Sr6GaN5 (P63/mcm): theory against experiment

Lattice constant c: calculated: PBEsol 12.9 Å; r2SCAN 12.99 Å; PBE 13.07 Å | expt.: 13 Å (173 K, diffraction)
Volume: calculated: PET-OMAD-S (machine-learned potential) 20.36 Å³/atom; SevenNet-l3i5+D3(BJ) (machine-learned potential) 20.61 Å³/atom; r2SCAN+rVV10 20.62 Å³/atom; MACE-MPA-0 (machine-learned potential) 21.27 Å³/atom; PBEsol 20.47 Å³/atom; r2SCAN+D3(BJ) 20.57 Å³/atom; r2SCAN 20.86 Å³/atom; PBE 21.23 Å³/atom; HSE06 20.77 Å³/atom | expt.: 20.85 Å³/atom (173 K, diffraction)
Lattice constant a: calculated: r2SCAN 6.671 Å; PBEsol 6.63 Å; PBE 6.71 Å | expt.: 6.667 Å (173 K, diffraction)